Calculated properties

[SevenNet-l3i5 (machine-learned potential)] rhombohedral CoAuTl2Al2 (11-20) surface (R-3m), 6.3 Å thin film: surface energy = 0.77 J/m²
[PBEsol] C49 titanium disilicide (Cmcm): density of states within about 0.4 eV of the Fermi level = 0.284 states/eV per atom
[HSE06] hexagonal InTe (indium monotelluride) (P63/mmc), nanosheet, 3 layers thick: electron affinity = 3.97 eV
[r2SCAN] Ag2CuIn (P3m1), (11-20) surface, 7.4 Å film: work function = 4.19 eV
[PBEsol] vanadium dioxide(R), (001) facet, 5.6 Å thin film: work function = 4.81 eV [expt.: VO2 (P21/c): work function = 4.81 eV]
[MACE-MPA-0 (machine-learned potential)] rhombohedral Pb2ZrTiO6 (PZT 50/50) (R3m): volume = 14.1 Å³ per atom
[PBE] marcasite FeTe2 (Pnnm), (001) surface, 7.8 Å film (remark: doubtful): mean distance to the nearest neighbour = 2.447 Å, distance between the film's outermost nuclei = 5.934 Å, shortest distance between two atoms = 2.408 Å
[r²SCAN+D3(BJ)] rhombohedral Zn5SeTe4 (11-20) surface (R3m), 4.2 Å thin film (remark: doubtful: it includes the strain energy of another functional's geometry): surface energy = 0.37 J/m²
[LDA] tetragonal CoNiSi4 (P4/mmm), neutral missing Si atom (V_Si), 24-atom host supercell: density of states within about 0.4 eV of the Fermi level = 0.314 states/eV per atom
[MACE-MPA-0+D3(BJ) (machine-learned potential)] trigonal InGa7Se8 (P3m1), neutral Li interstitial defect (Li_i), 48-atom host supercell, chemical potentials taken from the elemental phases: formation energy = -1.36 eV
[PBE+D3(BJ)] MgSn3O4 (Cm): mean spacing of the layers = 11.33 Å
[PBEsol] wurtzite zinc(II) selenide: volume = 22.4 Å³ per atom [expt.: volume = 22.39 Å³/atom (diffraction)]